Computed values

Task: estimate the r2SCAN result for the NiFe (11-20) surface [R-3m] (film 7.6 angstroms in thickness).
Answer: net magnetization 1.85 Bohr magnetons per atom

Task: estimate the LDA result for the (001) surface of rutile VO2 [P42/mnm] (5.6 Å film).
Answer: net magnetization 0.31 Bohr magnetons per atom

Q: What does PBEsol give for the B2 CoFe (110) surface [Pm-3m] (film 15.8 angstroms in thickness)?
A: The net magnetization is 2.24 Bohr magnetons per atom.

In experiments on CrCl3 (rhombohedral low-temperature phase, R-3), the saturation moment per atom is 0.75 μB (in a saturating field, 2 K, magnetization).
Task: estimate the rev-vdW-DF2 result for monoclinic CrCl3.
Answer: net magnetization 0.75 Bohr magnetons per atom

Task: estimate the r2SCAN result for MnPtS4 [P2/m].
Answer: net magnetization 0.50 Bohr magnetons per atom

Q: What does LDA give for the Fe2Ni3 (001) surface [Immm] (film 19.0 angstroms in thickness)?
A: The net magnetization is 1.45 Bohr magnetons per atom.

Task: estimate the r2SCAN+rVV10 result for an isolated sheet of 1T-CrTe2 (2-layer).
Answer: net magnetization 0.88 Bohr magnetons per atom

Q: What does PBEsol give for the Co3Ni (110) surface [P4/mmm] (film 3.4 angstroms in thickness)?
A: The net magnetization is 1.54 Bohr magnetons per atom.

Q: What does r2SCAN give for a (001) film of Sr2VO4 (about 13 Å thick)?
A: The net magnetization is 0.14 Bohr magnetons per atom.

Task: estimate the r2SCAN result for the (10-10) surface of hcp Ni [P63/mmc] (16.9 Å film).
Answer: net magnetization 0.71 Bohr magnetons per atom

Q: What does PBEsol give for Na2IrO3 [C2/m]?
A: The net magnetization is 0.16 Bohr magnetons per atom.

Q: What does PBE give for a (001) film of In (about 7 Å thick, with Ni for the outermost In)?
A: The net magnetization is 0.18 Bohr magnetons per atom.